crystal; space group; system; functional; remark; result; expt.
zinc hexafluorostannate; R-3, no. 148; -; r2SCAN meta-GGA; -; "volumetric mass density 5.530 g/cm³; ⟨dNN⟩ 2.023 Å; cell length a 6.611 Å; c 7.094 Å; average distance from the Zn site to its 12 nearest neighbors 2.562 Å"; -
PbSnS3; C2/m, no. 12; -; AM05; -; hole eff. mass (directional harmonic avg.) 0.617 mₑ; -
Ti2Ni5Pd; I4/mmm, no. 139; -; PET-OMat-S (machine-learned potential); -; "aggregate shear-wave velocity VS 3.293 km s⁻¹; Debye characteristic temperature from elastic data 474.1 K"; -
Ti4GaC2P; P-6m2; -; DFT (PBEsol); -; atomic volume 12.8 Å^3/atom; -
tungstic oxide; P-42_1m, no. 113; ε_biax = +0.75% in the (001) plane; DFT (PBEsol); -; "cell length a 7.632 Å; c 3.834 Å; volumetric mass density 6.896 g/cm³; ⟨dNN⟩ 1.798 Å; minimum distance from W to its nearest neighbors 1.792 Å; maximum first-shell bond length around tungsten 2.059 Å"; unstrained WO3 (monoclinic, P21/c): density = 7.2 g/cm³
VW2C2; Immm, no. 71; -; DFT (PBEsol); -; "N(E) within ~0.2 eV of EF 0.446 states/eV per atom; Voigt–Reuss–Hill shear modulus 171.4 GPa; VRH-averaged elastic modulus E 433.3 GPa; VRH Poisson's ratio 0.264; polycrystalline P-wave velocity 6.317 km s⁻¹; aggregate shear-wave velocity VS 3.579 km s⁻¹"; -
VMoNbS6; Cm, no. 8; ε_biax = -2% in the (001) plane; HSE06+D3(BJ); -; calculated band gap Eg 0.00 eV; -
Sn2CSi5; Cmm2, no. 35; -; MS0; -; atomic volume 20.4 Å^3/atom; -
SrCaNCl; R3m, no. 160; -; HSE06 hybrid DFT; -; calculated band gap Eg 3.12 eV; -
rock-salt zinc(II) selenide; -; ε_biax = +2% in the (001) plane; r2SCAN meta-GGA; -; atomic volume 19.2 Å^3/atom; unstrained ZnSe (F-43m): volume = 22.76 Å³/atom (diffraction)
barium aluminum niobate; Fm-3m, no. 225; -; DFT (PBEsol); -; total (electronic + ionic) dielectric constant 25.6; -
scheelite-type strontium molybdate(VI); I4_1/a, no. 88; ε_biax = +4.5% in the (100) plane; r2SCAN meta-GGA; without LO-TO splitting; highest optical phonon frequency at Γ 896 cm-1; unstrained SrMoO4 (I41/a): highest zone-centre phonon = 886 cm⁻¹ (powder, FT-Raman)
HfSn2S5Se; Cm, no. 8; -; MS1; -; effective mass of electrons 0.86 mₑ; -
Lu3Zn2Ga; P4/mmm, no. 123; constrained to the Y3Zn2Ga lattice; DFT (PBEsol); -; "N(E) within ~0.2 eV of EF 0.743 states/eV per atom; direction-averaged Drude plasma frequency 4.140 eV; basal-plane Drude plasma energy ħω_p 4.223 eV; ωp ∥ c 3.968 eV; orientationally averaged ρλ figure of merit 13.77 10⁻¹⁶ Ω m²; ρ0λ within the basal plane 13.24 10⁻¹⁶ Ω m²"; -
AgPbSeF; P4/nmm; -; r2SCAN meta-GGA; -; calculated band gap Eg 1.53 eV; -
Zr2PtAu; P4/mmm; -; r2SCAN meta-GGA; -; second-order elastic constant C44 60.37 GPa; -
ordered Cd0.25Zn0.75Se0.75Te0.25; Pmm2, no. 25; ε_[010] = +2.4%, uniaxial; HSE06 hybrid DFT; -; "cell length a 4.184 Å; b lattice parameter 4.285 Å; c 11.70 Å; volumetric mass density 5.328 g/cm³; ⟨dNN⟩ 2.538 Å; minimum distance from Cd to its nearest neighbors 2.646 Å"; -
tantalum(II) oxide; R-3m, no. 166; under an applied pressure of 8 GPa; r2SCAN meta-GGA; -; "cell length a 2.779 Å; c 9.587 Å; volumetric mass density 15.30 g/cm³; ⟨dNN⟩ 2.264 Å; minimum distance from Ta to its nearest neighbors 2.264 Å; maximum first-shell bond length around tantalum 2.264 Å"; -
NbCoSi; F-43m, no. 216; -; PET-OMAD-S (machine-learned potential); -; "polycrystalline P-wave velocity 7.080 km s⁻¹; aggregate shear-wave velocity VS 3.948 km s⁻¹; Debye characteristic temperature from elastic data 537.8 K"; -
HfMo5; P4/mmm, no. 123; -; DFT (PBEsol); without LO-TO splitting; highest optical phonon frequency at Γ 269 cm-1; -
PbSnSeS; C2/m, no. 12; -; DFT (PBEsol); -; incompressibility 57 GPa; -
ZrPdNiGa; F-43m, no. 216; constrained to the ZrPdNiSn lattice; DFT-LDA; -; "N(E) within ~0.2 eV of EF 0.778 states/eV per atom; average Fermi velocity 3.633 10⁵ m/s; highest spin magnetic moment among all atomic sites 0.000 μ_B"; -
CuIr2; P-3m1, no. 164; -; r2SCAN meta-GGA; -; "ρ0λ within the basal plane 5.939 10⁻¹⁶ Ω m²; ρλ along the c-axis 6.308 10⁻¹⁶ Ω m²"; -
BeZn3SeTe2S; Pmm2; -; DFT (PBEsol); -; "polycrystalline P-wave velocity 4.445 km s⁻¹; aggregate shear-wave velocity VS 2.436 km s⁻¹; Debye characteristic temperature from elastic data 285.4 K"; -